TPSS gives C1 Hf1 N1 Ta1 (space group R3m, No. 160) a computed band gap of 0.00 eV.
PET-OMat-S (machine-learned potential) predicts that VF2 (space group P42/mnm) has a frequency of the lowest Γ-point optical mode (negative values denote imaginary frequencies) of 98.19 cm⁻¹.
Experiment gives Pb2FeTaO6 (alloy, R3m) an ordered moment of 3.08 μB (for Fe, 10 K, neutron powder diffraction). optB86b-vdW+U gives Pb2FeTaO6 (space group Pmm2) (remark: not the ground state) a highest spin moment of any atom of 4.320 μB.
DFT-r2SCAN gives Fe2 Si5 (space group P4/mmm, No. 123) a computed band gap of 0.00 eV.
optB88-vdW predicts that Ge2 Nb3 Si2 Zr1 (space group Pmm2, No. 25) has a mean density of states in a window of roughly ±0.2 eV centred on E$_F$ of 0.509 states/eV per atom.
PET-OMat-S (machine-learned potential) predicts that B2 CoGa (space group Pm-3m) (remark: without LO-TO splitting) has a highest-frequency Γ mode without LO–TO splitting of 227 cm⁻¹.
DFT-PBE predicts that Ir1 Pt1 Si2 (space group P2$_1$/m, No. 11) has a volume per atom of 14.9 Å^3/atom.
rigid-ion Morse (force field) predicts that Mg3Zn5O8 (space group Imm2) (+1.5% biaxial strain in the (010) plane) has a strain energy of 3.524 meV atom⁻¹ and a mean in-plane normal stress in the tension-positive convention of 3.023 GPa.
Experimentally, Ni (Fm-3m) has a volume of 10.94 Å³/atom (293 K, diffraction). DFT (LDA) gives body-centered cubic nickel a volume per atom of 10.1 Å^3/atom.
DFT-PBEsol gives Co1 Fe1 Mn1 Pt1 (space group P4mm, No. 99) (remark: doubtful) a volume per atom of 12.4 Å^3/atom.
In the lab, LiSrAlF6 (P-31c) shows an optical gap of 10.4 eV (optical absorption edge). r2SCAN+D3(BJ) gives LiSrAlF6 (space group P312) a computed band gap of 8.34 eV.
DFT-PBE gives Co8 Ir1 Ta2 Zr1 (space group Cm, No. 8) a formation energy per atom of -0.26 eV atom⁻¹.
Measurements on unstrained W2N (cubic, Fm-3m) find a density of 17.8 g/cm³ (298 K). DFT-PBE gives ditungsten nitride (space group P$\bar{3}$1m, No. 162) (-1% biaxial strain in the (0001) plane) an a of 5.129 Å, a c-axis lattice parameter of 4.898 Å, a density of 17.04 g/cc, a nearest-neighbor distance averaged over all atoms of 2.080 Å, a distance from tungsten to the closest atom in its first coordination shell of 2.067 Å and a maximum first-shell W–neighbour separation r$_{max}$ of 2.125 Å.
SevenNet-0 (machine-learned potential) gives ordered Sn$_{0.625}$Si$_{0.375}$ (space group P1, No. 1) (-2.4% biaxial strain in the (001) plane) a strain energy of 5.735 meV atom⁻¹ and a mean in-plane normal stress in the tension-positive convention of -1.355 GPa.
DFT-PBE gives ordered Ta$_{0.5}$Nb$_{0.5}$VO$_4$ (space group P$\bar{1}$, No. 2) (spins ferromagnetic) a volume per atom of 11.2 Å^3/atom.
PW91 predicts that FeSn (space group P6/mmm) (on the lattice of FeGe) has a magnetization M of 0.61 Bohr magnetons per atom.
GFN1-xTB (tight binding) gives Bi3SbTe6 (space group Pm) (-2.4% uniaxial strain along [100]) a strain energy of 2.270 meV atom⁻¹ and a uniaxial stress (+ tensile, − compressive) of -0.980 GPa.
DFT-PBEsol gives cryolite-type Na$_3$LuF$_6$ a volume per atom of 14.0 Å^3/atom.
rev-vdW-DF2 gives Ga2 Ge2 Te5 (space group P$\bar{3}$m1, No. 164) a formation energy per atom of -0.14 eV atom⁻¹.
revTPSS predicts that Ag5 Cu1 Ga1 Sn1 (space group Pmm2, No. 25) (+1.5% uniaxial strain along [100]) has a mean density of states in a window of roughly ±0.2 eV centred on E$_F$ of 0.282 states/eV per atom.
PBE+U predicts that a 2D sheet of chromium thiobromide (-1.2% uniaxial strain in its plane, at right angles to a shortest lattice vector) has a magnetization M of 1.00 Bohr magnetons per atom.
Measurements on unstrained MgTe (P63mc) find a volume of 32.42 Å³/atom (diffraction). PET-OMAD-S+D3(BJ) (machine-learned potential) gives wurtzite magnesium telluride (+3% biaxial strain in the (10-10) plane) a volume per atom of 32.9 Å^3/atom.
DFT-PBE gives HfZrTi2Mo2N6 (space group Pm) (-1% biaxial strain in the (001) plane) a mean density of states in a window of roughly ±0.4 eV centred on E$_F$ of 0.356 states/eV per atom, a strain energy of 3.020 meV atom⁻¹ and a mean in-plane normal stress in the tension-positive convention of -4.405 GPa.
Experiment gives Au1 I2 K5 O2 (Pbam) a = 7.204, b = 14.027, c = 5.511 Å (diffraction, on the paper's own axes). DFT-PBEsol predicts that Au1 I2 K5 O2 (space group Pbam, No. 55) (at 2 GPa) has an a of 6.952 Å, a b-axis length of 13.62 Å, a c-axis lattice parameter of 5.323 Å, a density of 4.468 g/cc, a nearest-neighbor distance averaged over all atoms of 2.594 Å and a distance from oxygen to the closest atom in its first coordination shell of 2.011 Å.
DFT-PBE predicts that GST-124 (space group R$\bar{3}$m, No. 166) (+1% biaxial strain in the (10-10) plane) has a strain energy of 1.190 meV atom⁻¹ and a mean in-plane normal stress in the tension-positive convention of 0.671 GPa.
PBE+D3(BJ) predicts that ZrPtSSe3 (space group P3m1) has a density of 7.038 g/cc, a nearest-neighbor distance averaged over all atoms of 2.558 Å, an a of 3.704 Å, a c-axis lattice parameter of 11.02 Å and a Zr-site bond length averaged over the 6 nearest neighbours of 2.630 Å.
DFT-PBEsol gives B2 ruthenium monoaluminide (space group Pm$\bar{3}$m, No. 221) (-0.75% biaxial strain in the (111) plane) (remark: without LO-TO splitting) a highest-frequency Γ mode without LO–TO splitting of 335 cm⁻¹.
PBE+U gives Ag1 Mn1 Ni1 O4 (space group Imma, No. 74) an a of 5.933 Å, a b-axis length of 6.307 Å and a c-axis lattice parameter of 8.682 Å.
In experiments on HfO2 (phase not stated), the band gap is 5.8 eV (approximate). GW (G₀W₀@PBEsol) predicts that cubic HfO2 (space group Fm-3m) has a computed band gap of 5.35 eV.
DFT-PBE gives ordered Mg$_{0.75}$Zn$_{0.25}$O (space group Cmmm, No. 65) a static dielectric constant κ of 13.7.
DFT-PBE predicts that Ni1 Pd1 Si2 (space group Pmn2$_1$, No. 31) (+3.6% shear strain between [001] and [100]) has a nearest-neighbor distance averaged over all atoms of 2.347 Å, a distance from nickel to the closest atom in its first coordination shell of 2.339 Å and a maximum first-shell Ni–neighbour separation r$_{max}$ of 2.877 Å.
LAK gives Pb2 S6 Sb1 Ta1 (space group C2/m, No. 12) (remark: doubtful) a harmonic mean of the directional hole effective masses of 0.542 m_0.